PBEsol gives a (100) film of Ba2MgF6 (about 8 Å thick (on the ordered crystal's own axes), with Br for the outermost F) a calculated band gap of 4.42 eV.

r2SCAN+SOC predicts that the (11-20) face of AuPd2Si4 (#166) (thickness t = 9.7 Å) has a calculated band gap of 0.00 eV.

r2SCAN predicts that RuSc6Ge2 (#189) has a calculated band gap of 0.00 eV.

HSE06 predicts that the (001) surface of Nb3Ru (Cmcm) (4.5 Å film) has a calculated band gap of 0.00 eV.

HSE06 gives In3Cu2Co (#12) a calculated band gap of 0.00 eV.

HSE06 predicts that Cu7MgAu6 (#38) has a calculated band gap of 0.00 eV.

HSE06 predicts that the (1 0 0) face of PtCoSr2O6 (#87) (thickness t = 10.5 Å) (remark: doubtful) has a calculated band gap of 0.61 eV.

HSE06 predicts that the (010) surface of Ti2Nb2CN3 (C2/m) (6.1 Å film) has a calculated band gap of 0.00 eV.

SOGGA11-X gives SnCd2Se2S2 (#1) a calculated band gap of 3.65 eV.

HSE06 predicts that the (10-11) face of ilmenite-type ZnGeO3 (thickness t = 4.1 Å) has a calculated band gap of 3.90 eV.

PBEsol predicts that the (1 0 0) face of CoRuTi2Si2 (#31) (thickness t = 3.8 Å) has a calculated band gap of 0.00 eV.

HSE06 gives the (0 0 1) face of B19 RhMo (#51) (thickness t = 4.8 Å) a calculated band gap of 0.00 eV. Experimentally, bulk RhMo (phase not stated) has a band gap of 0 eV (a metal, no gap).

LDA gives TaCaNO2 (#140) a calculated band gap of 1.05 eV. Experiment gives TaCaNO2 (orthorhombic perovskite, Pnma) a band gap of 2.4 eV (powder, diffuse reflectance).

HSE12s+SOC predicts that Cs2ZnSnTe4 (I-42m) has a calculated band gap of 1.38 eV.

r2SCAN predicts that a thin film exposing the (100) face of Ni2MgSi2 (thickness ≈ 11 Å, indices referred to the ordered cell, Cd substituted for the outermost Mg) has a calculated band gap of 0.00 eV.

PBEsol+DMFT predicts that the (10-10) surface of NaTl2CrCl6 (P-3m1) (6.0 Å film) has a calculated band gap of 2.09 eV.